Calculations on AlBiS₂ (P2/c, No. 13) with PBEsol yield a near-Fermi-level density of states (DOS, window half-width ≈ 0.2 eV) of 0.124 states/eV per atom.
Calculations on Ir2AuZn3 (P4/mmm) with HSE06 yield a near-Fermi-level density of states (DOS, window half-width ≈ 0.2 eV) of 0.196 states/eV per atom, a polycrystalline shear modulus in the Voigt-Reuss-Hill approximation of 78.78 GPa, a polycrystalline Young's modulus (Hill) of 206.5 GPa, a c11 of 254.1 GPa, a c12 of 149.7 GPa and a c13 of 140.6 GPa.
With HSE06, we obtain for Y3Ru2Ni (P4/mmm) (+1% biaxial strain in the (110) plane) a near-Fermi-level density of states (DOS, window half-width ≈ 0.2 eV) of 0.340 states/eV per atom, an elastic strain energy of 2.346 meV per atom and an average in-plane stress (tensile positive) of 1.874 GPa.
Calculations on Sn₃NbGa₂N₂ (P3m1, No. 156) with BEEF-vdW yield a near-Fermi-level density of states (DOS, window half-width ≈ 0.2 eV) of 0.415 states/eV per atom.
Calculations on GaB₃As₄ (R3m, No. 160) (at 10 GPa) with r²SCAN yield a near-Fermi-level density of states (DOS, window half-width ≈ 0.2 eV) of 0.061 states/eV per atom.
Calculations on IrGe₂ (Pnnm, No. 58) with PBEsol yield a near-Fermi-level density of states (DOS, window half-width ≈ 0.2 eV) of 0.391 states/eV per atom, a polycrystalline shear modulus in the Voigt-Reuss-Hill approximation of 72.66 GPa, a polycrystalline Young's modulus (Hill) of 188.3 GPa, a Poisson's ratio (Voigt–Reuss–Hill average) of 0.296, a longitudinal sound speed in the polycrystalline material of 4.765 km s⁻¹ and a polycrystalline transverse sound velocity of 2.566 km s⁻¹.
With r²SCAN, we obtain for hexagonal close-packed titanium (+5.4% shear strain between [0001] and [11-20]) a near-Fermi-level density of states (DOS, window half-width ≈ 0.2 eV) of 0.985 states/eV per atom, an avg. Fermi velocity vF of 2.976 10⁵ m/s, an orientationally averaged unscreened plasma frequency of 3.874 eV, a directionally averaged resistivity–mean free path product of 11.87 10⁻¹⁶ Ω m², an elastic strain energy of 8.556 meV per atom and a stress in shear of 2.806 GPa. In experiments on unstrained Ti (P63/mmc), the plasma energy is 2.52 eV (Drude fit by eye to infrared optical constants).
Calculations on Ca₂AuCuP₂ (P-6m2, No. 187) (+0.5% biaxial strain in the (10-10) plane) with LAK yield a near-Fermi-level density of states (DOS, window half-width ≈ 0.2 eV) of 0.149 states/eV per atom.
Calculations on L12 NiAu₃ with HSEsol yield a near-Fermi-level density of states (DOS, window half-width ≈ 0.2 eV) of 0.359 states/eV per atom.
Calculations on La₂PtS (R-3m, No. 166) with r2SCAN+SOC yield a near-Fermi-level density of states (DOS, window half-width ≈ 0.2 eV) of 0.603 states/eV per atom and an avg. Fermi velocity vF of 2.274 10⁵ m/s.
Calculations on 3R-tantalum(IV) selenide with rev-vdW-DF2 yield a near-Fermi-level density of states (DOS, window half-width ≈ 0.2 eV) of 0.817 states/eV per atom and an avg. Fermi velocity vF of 2.585 10⁵ m/s.
With rSCAN, we obtain for MoB (molybdenum monoboride) (I4₁/amd, No. 141) a near-Fermi-level density of states (DOS, window half-width ≈ 0.2 eV) of 0.314 states/eV per atom.
With PBEsol, we obtain for TiV₂Ru (F-43m, No. 216) (at 6 GPa) a near-Fermi-level density of states (DOS, window half-width ≈ 0.2 eV) of 1.081 states/eV per atom and an avg. Fermi velocity vF of 3.986 10⁵ m/s.
Calculations on MgLa₂Al (Fm-3m, No. 225) with OFR2 yield a near-Fermi-level density of states (DOS, window half-width ≈ 0.2 eV) of 0.820 states/eV per atom and an avg. Fermi velocity vF of 2.624 10⁵ m/s.
Calculations on SnCGeSi₅ (Pmm2, No. 25) with GFN1-xTB (tight binding) yield a near-Fermi-level density of states (DOS, window half-width ≈ 0.2 eV) of 0.098 states/eV per atom.
With WC, we obtain for MnAlPb (I4mm, No. 107) a near-Fermi-level density of states (DOS, window half-width ≈ 0.2 eV) of 0.683 states/eV per atom, an avg. Fermi velocity vF of 4.299 10⁵ m/s, a spin polarisation of the electronic states near the Fermi level of -38.66 % and a largest local spin magnetic moment μ_spin of 2.947 Bohr magnetons.
Calculations on AgAl (P4mm, No. 99) with r²SCAN yield a near-Fermi-level density of states (DOS, window half-width ≈ 0.2 eV) of 0.317 states/eV per atom.
With LDA, we obtain for In5N4As (Imm2) a near-Fermi-level density of states (DOS, window half-width ≈ 0.2 eV) of 0.098 states/eV per atom.
With WC, we obtain for BaCdCu₂P₂ (P-3m1, No. 164) (on the lattice of BaMgCu2P2) a near-Fermi-level density of states (DOS, window half-width ≈ 0.2 eV) of 0.137 states/eV per atom.
With r2SCAN+SOC, we obtain for TaGe₂ (tantalum digermanide) (Fddd, No. 70) a near-Fermi-level density of states (DOS, window half-width ≈ 0.2 eV) of 0.301 states/eV per atom.
With r²SCAN, we obtain for MgY3O (Pm-3m) (on the lattice of MgLa3O) a near-Fermi-level density of states (DOS, window half-width ≈ 0.2 eV) of 0.597 states/eV per atom.
With WC, we obtain for HfVSi2C4 (P3m1) a near-Fermi-level density of states (DOS, window half-width ≈ 0.2 eV) of 0.283 states/eV per atom.
With LDA (VWN), we obtain for TaNb₂Au₆ (R-3m, No. 166) (at 6 GPa) a near-Fermi-level density of states (DOS, window half-width ≈ 0.2 eV) of 0.291 states/eV per atom.
Calculations on B2 CoGa (Pm-3m, No. 221) (-1% uniaxial strain along [001]) with LDA (remark: doubtful: the average over energy may be far from the value at the Fermi level itself, and can even change the other way) yield a near-Fermi-level density of states (DOS, window half-width ≈ 0.2 eV) of 0.684 states/eV per atom and an avg. Fermi velocity vF of 2.765 10⁵ m/s.